## Na₂LiRhH₆ (P3̄m1)
r²SCAN+D3(BJ)-ATM results
enthalpy of formation: -0.45 eV per atom

## 1T-PtTe₂
vdW-DF-C09 results
lowest zone-center optical phonon frequency (negative if imaginary): 98.13 1/cm

## K₃AlP₂ (Ibam)
r2SCAN results
average volume per atom: 28.9 Å3/atom
expt.: K3AlP2 (P-1): volume = 29.67 Å³/atom (diffraction)

## MgGa2GeN4 (I-42m)
DD-r²SCANH+SOC results
calculated electronic band gap: 4.02 eV

## ZrAuIn (F4̄3m)
rSCAN results
calculated minimum direct energy gap: 0.716 eV

## ZrTa2W (P4/mmm)
PET-OMat-S (machine-learned potential) results
c44: 35.31 GPa
Poisson's ratio (Voigt–Reuss–Hill average): 0.376
longitudinal wave speed c_L in a polycrystal: 3.838 km s⁻¹
polycrystalline shear wave velocity: 1.711 km s⁻¹
θ_D^el: 215.8 K

## Na2LiAlI4 (I4/mmm)
WC results
bulk modulus: 19 GPa

## LiVCoAl (F-43m), -1.2% biaxial strain in the (001) plane
vdW-DF-cx results
lowest zone-center optical phonon frequency (negative if imaginary): 240.2 1/cm